Calculations on lithium gallium sulfide (LiGaS2) (space group I-42d) with WC yield a volume per atom of 20.1 Å^3/atom. When LiGaS2 (Pna21) is measured, the volume is 20.01 Å³/atom (diffraction).